Formula  Space group  System  Method  Remark  Theoretical band gap [eV]  measured
eskolaite (Cr2O3)  -  -  PBE0  -  5.3  band gap 3.4 eV
CdTe  -  lattice parameters and atomic positions from r2SCAN+rVV10  HSE06, changed by as much as spin-orbit coupling changes the semilocal one  -  1.3  band gap 1.44 eV (β, 300 K)
La2O6S  C2/c, no. 15  -  B3LYP  -  7.0  band gap 5.3 eV (monoclinic)
BaHo2CuO5  Pnma  -  DFT (PBEsol)  4f levels left out  0.8  -
ISbTe  C2/m, no. 12  -  r2SCANh  -  1.4  ISbTe (phase not stated): optical gap 1.25 eV (along c, E parallel to c)
monoclinic NaSbS2  C2/c  -  PBE0  -  2.3  band gap 1.73 eV (monoclinic, powder, 300 K, UV-Vis diffuse reflectance)
GaN  -  -  r2SCANh  -  3.1  band gap 3.4 eV (wurtzite, at Γ)
Ba2BiInSe5  Cmc2_1, no. 36  -  PBE0  -  2.5  band gap 1.4 eV
cubic Br6Rb2Te  -  lattice parameters and atomic positions from r2SCAN+rVV10  B3LYP  -  2.8  optical gap 2.0 eV (300 K, diffuse reflectance)
InNd4S9Sb  P4_32_12, no. 96  geometry optimized with r2SCAN  hybrid DFT (HSE06)  4f levels left out  3.1  InNd4S9Sb (tetragonal): band gap 2.12 eV
LiCrGe2O6  P21/c  -  r2SCANh  -  4.1  -
tetragonal H2O4PRb  -  -  PBE0  -  8.0  -
Fe4O5  Cmcm  -  DFT-LDA  -  0.0  -
rock-salt FK  -  geometry optimized with r2SCAN  G0W0@HSE06  -  11.2  band gap 10.8 eV (rock salt, mostly low-temperature values)
SmScO3  Pnma  on the r2SCAN structure  CAM-B3LYP  4f levels left out  9.5  SmScO3 (Pnma): band gap 5.55 eV (film, ellipsometry)
stannite-type Cu2GeSe4Zn  -  geometry optimized with r2SCAN  HLE17  -  0.2  Cu2GeSe4Zn (phase not stated): band gap 1.6 eV (direct)